First-principles data

rutile-type NiF2; r²SCAN+U; density ρ 4.81 g/cm3; E_hull (compound itself excluded from the hull) -665 meV/atom [experimental value: density = 4.72 g/cm³ (pycnometry in benzene)]
chalcopyrite AlAgS2; r²SCAN+rVV10; density ρ 3.94 g/cm3; atomization energy per atom 4.17 eV/atom [experimental value: density = 3.94 g/cm³ (chalcopyrite)]
orthorhombic ZrAs2 in Pnma; r²SCAN+rVV10; density ρ 7.01 g/cm3; E_hull (compound itself excluded from the hull) -93 meV/atom; atomization energy per atom 5.02 eV/atom; density of states at the Fermi level 0.12 per eV per atom
monoclinic Sb2OSe2 in C2/m; vdW-DF3-opt2; density ρ 5.83 g/cm3; E_hull (compound itself excluded from the hull) 13 meV/atom
CaLa3Pt2 in Pmc21; r²SCAN; density ρ 8.20 g/cm3; E_hull (compound itself excluded from the hull) 27 meV/atom; atomization energy per atom 5.08 eV/atom; density of states at the Fermi level 0.87 per eV per atom
rhombohedral Co2Fe5 in R-3m; r²SCAN; density ρ 8.19 g/cm3; E_hull (compound itself excluded from the hull) -2 meV/atom; atomization energy per atom 4.83 eV/atom; density of states at the Fermi level 0.29 per eV per atom
MgS in F-43m; r²SCAN; density ρ 2.06 g/cm3; E_hull (compound itself excluded from the hull) 31 meV/atom; atomization energy per atom 3.98 eV/atom [experimental value: MgS (Fm-3m): cohesive energy = 4.04 eV per atom (with the zero-point energy taken out); MgS (NaCl type, Fm-3m): density = 2.66 g/cm³]
trigonal Rh2LaLiAs2 in P-3m1; r²SCAN; density ρ 7.82 g/cm3; E_hull (compound itself excluded from the hull) 11 meV/atom; atomization energy per atom 4.71 eV/atom; density of states at the Fermi level 0.40 per eV per atom
Ti2SnO6 in P-31m; r²SCAN+U; density ρ 5.31 g/cm3; E_hull (compound itself excluded from the hull) 46 meV/atom
hexagonal Ge2Sb2Te5 in P-3m1; r²SCAN+D4; density ρ 6.30 g/cm3 [experimental value: density = 6.35 g/cm³ (trigonal, single crystal, X-ray density)]
rutile-type OsO2; r²SCAN; density ρ 11.59 g/cm3; E_hull (compound itself excluded from the hull) -33 meV/atom; atomization energy per atom 5.65 eV/atom; density of states at the Fermi level 0.35 per eV per atom [experimental value: density = 11.4 g/cm³ (rutile), cohesive energy = 5.47 eV per atom (heats of formation)]
Hf3ZrO8 in I-42m; r²SCAN+rVV10; density ρ 9.46 g/cm3; E_hull (compound itself excluded from the hull) 37 meV/atom; atomization energy per atom 7.88 eV/atom